At the PBEsol level, C54 TiSi₂ (Fddd) shows a lattice constant a of 4.762 angstrom, a lattice parameter b of 8.182 angstrom, a lattice constant c of 8.498 angstrom, a ρ of 4.174 g/cc, a ⟨dNN⟩ of 2.523 angstrom and a minimum first-shell coordination distance d_min of Si of 2.517 angstrom. In experiments on TiSi2 (Fddd), a = 4.8, b = 8.27, c = 8.55 Å (quoted from Rosenkranz and Frommeyer, on the paper's own axes) and the density is 4.13 g/cm³ (orthorhombic, X-ray density). At the r²SCAN level, Hf₄Sn₂SiGeO₁₆ (P4̄m2) (+1.6% uniaxial deformation along [110]) shows a lattice constant a of 6.706 angstrom, a lattice constant c of 6.450 angstrom, a ρ of 7.492 g/cc, a ⟨dNN⟩ of 1.859 angstrom, a minimum first-shell coordination distance d_min of Ge of 1.757 angstrom and a d_max from Ge to its first coordination shell of 1.757 angstrom. At the PBE level, Hf2NbTa2C5 (Imm2) shows a lattice constant a of 3.211 angstrom, a lattice parameter b of 4.543 angstrom, a lattice constant c of 16.05 angstrom, a ρ of 12.36 g/cc, a ⟨dNN⟩ of 2.251 angstrom and a minimum first-shell coordination distance d_min of C of 2.234 angstrom. At the r²SCAN level, VMoGeSi₃ (Amm2) (at 1.5 GPa) shows a lattice constant a of 4.511 angstrom, a lattice parameter b of 4.517 angstrom, a lattice constant c of 7.858 angstrom, a ρ of 6.301 g/cc, a ⟨dNN⟩ of 2.570 angstrom and a minimum first-shell coordination distance d_min of Mo of 2.572 angstrom. At the PBE level, RhCu₂Al₆ (C2/m) (at 15 GPa) shows a lattice constant a of 7.898 angstrom, a lattice parameter b of 5.672 angstrom, a lattice constant c of 6.346 angstrom, a ρ of 4.882 g/cc and a ⟨dNN⟩ of 2.415 angstrom. According to PBE, Pt₃Se₄Te₂ (C2/m) has a lattice constant a of 6.739 angstrom, a lattice parameter b of 11.66 angstrom, a lattice constant c of 5.371 angstrom, a ρ of 9.099 g/cc, a ⟨dNN⟩ of 2.582 angstrom and a cell angle beta (conventional cell) of 91.18 °. According to PBEsol, klockmannite CuSe (P63/mmc) (at 6 GPa) has a lattice constant a of 3.886 angstrom, a lattice constant c of 16.70 angstrom, a ρ of 6.500 g/cc, a ⟨dNN⟩ of 2.298 angstrom, a minimum first-shell coordination distance d_min of Cu of 2.244 angstrom and a d_max from Cu to its first coordination shell of 2.379 angstrom. As measured, CuSe (hexagonal, P63/mmc) at ambient pressure has a = 3.94, c = 17.26 Å. As measured, CuSe (klockmannite (α), P63/mmc) at ambient pressure has a density of 5.99 g/cm³. According to PBEsol, Sc4InN5 (R-3m) has a lattice constant a of 3.193 angstrom, a lattice constant c of 38.78 angstrom, a ρ of 5.306 g/cc, a ⟨dNN⟩ of 2.241 angstrom, a minimum first-shell coordination distance d_min of In of 2.298 angstrom and a d_max from In to its first coordination shell of 2.298 angstrom.